Q: What does r2SCAN+U+rVV10 give for orthorhombic MnI2 [No. 33]?
A: The atomic volume is 39.1 Å³ per atom.

Task: estimate the a test of r2SCAN+U's magnetic order (no splitting calculated) result for monoclinic YCrSiO5 [No. 15].
Answer: HSE06 mean altermagnetic band splitting 0.000 eV

Task: estimate the DFT-r2SCAN result for tetragonal Li2PdF5 [No. 87].
Answer: formation energy per atom -2.24 eV per atom

Q: What does r2SCAN+U+rVV10 fit to orders give for monoclinic FeOsCl8 [No. 15] (transition: Néel)?
A: The θCW (fit to energies of magnetic configurations) is -80 K.

Task: estimate the DFT-HSE06 result for chalcopyrite BeSiAs2.
Answer: computed VBM–CBM gap 1.64 eV

Q: What does DFT-r2SCAN give for Tl2Cu3GaSe4 [P42/mcm]?
A: The formation energy per atom is -0.39 eV per atom.

Task: estimate the r2SCAN+rVV10 result for NaLaTc2O6 [R-3].
Answer: atomic volume 11.9 Å³ per atom

Task: estimate the r2SCAN+U result for orthorhombic Na2CoO3 [No. 36].
Answer: computed VBM–CBM gap 1.68 eV

Q: What does r2SCAN+U give for monoclinic TbMnWO6 [No. 14]?
A: The atomic volume is 11.7 Å³ per atom.

Q: What does DFT-HSE06 give for cubic Rb2LiYF6 [No. 225]?
A: The computed smallest direct gap is 9.22 eV, the density is 3.97 g/cm3 and the energy relative to competing phases is 33 meV per atom.

Q: What does r2SCAN+U give for monoclinic AgMoO2F4 [No. 12]?
A: The formation energy per atom is -1.93 eV per atom.

Q: What does r2SCAN+U give for rhombohedral Fe3Al3Cr2O12 [No. 148]?
A: The magnetization M is 0.45 μB per atom.

Q: What does DFT-r2SCAN give for BaMn(SO4)2 [P321]?
A: The atomic volume is 14.4 Å³ per atom.

Q: What does DFT-HSE06 give for hexagonal LiSr2AuP2 [No. 187]?
A: The computed smallest direct gap is 0.34 eV.

Task: estimate the DFT-r2SCAN result for trigonal Ti2Ta3C3Br [No. 164].
Answer: magnetization M 0.00 μB per atom

Q: What does DFT-r2SCAN give for tetragonal IrAu3Zn5 [No. 107]?
A: The B0 is 141 GPa.

Q: What does DFT-r2SCAN give for monoclinic YP5 [No. 11]?
A: The formation energy per atom is -0.66 eV per atom.

Q: What does DFT-PBE give for CrB-type SrGe [No. 63]?
A: The magnetization M is 0.00 μB per atom.

Q: What does DFT-r2SCAN give for cubic Sr2ZnTeO6 [No. 225]?
A: The B0 is 144 GPa.

Q: What does DFT-PBE give for RbVMoCl6 [P3m1]?
A: The atomic volume is 30.4 Å³ per atom.

Task: estimate the r2SCAN+rVV10 result for tetragonal KTiF3 [No. 140] (remark: the magnetic order is undecided).
Answer: magnetization M 0.00 μB per atom

Task: estimate the DFT-PBE result for orthorhombic Pr2BeSiB6 [No. 38].
Answer: density 4.96 g/cm3 and DOS at the Fermi level 0.11 per eV per atom

Q: What does r2SCAN+rVV10 give for trigonal RaSr2Bi2 [No. 164]?
A: The formation energy per atom is -1.09 eV per atom.

Q: What does r2SCAN+rVV10 give for InSnTe [R-3m]?
A: The computed VBM–CBM gap is 0.00 eV.

Task: estimate the r2SCAN+rVV10 result for monoclinic LuYCu2Te4 [No. 10].
Answer: atomic volume 26.9 Å³ per atom

Task: estimate the r2SCAN+U result for monoclinic GaCrO3 [No. 12].
Answer: density 5.33 g/cm3

Task: estimate the r2SCAN+D4 result for trigonal Bi2Ge2Te5 [No. 156].
Answer: density 7.03 g/cm3
Measurements on Bi2Ge2Te5 (trigonal, P-3m1) find a density of 7.17 g/cm³ (293 K, from X-ray cell).

Q: What does DFT-r2SCAN give for triclinic K2PtCr9S16 [No. 2]?
A: The atomic volume is 18.8 Å³ per atom.

Task: estimate the DFT-r2SCAN result for alpha-CsCl.
Answer: B0 18 GPa
Experimentally, it has a bulk modulus of 18.3 GPa (single crystal, 293 K, from single-crystal elastic constants).

Task: estimate the DFT-r2SCAN result for monoclinic NiWO4 [No. 13].
Answer: highest magnetic moment on any atom 1.63 μB, Js 0.00 T and lowest energy among non-FM spin configurations, referenced to FM -16 meV per magnetic atom
In experiments on NiWO4 (P2/c), the ordered moment is 2.25 μB (for Ni, by neutron diffraction, on a single crystal).

Q: What does DFT-r2SCAN give for cubic CaPtH6 [No. 216]?
A: The computed smallest direct gap is 4.18 eV.

Task: estimate the r2SCANh result for orthorhombic Li5CuO3 [No. 71].
Answer: atomic volume 9.3 Å³ per atom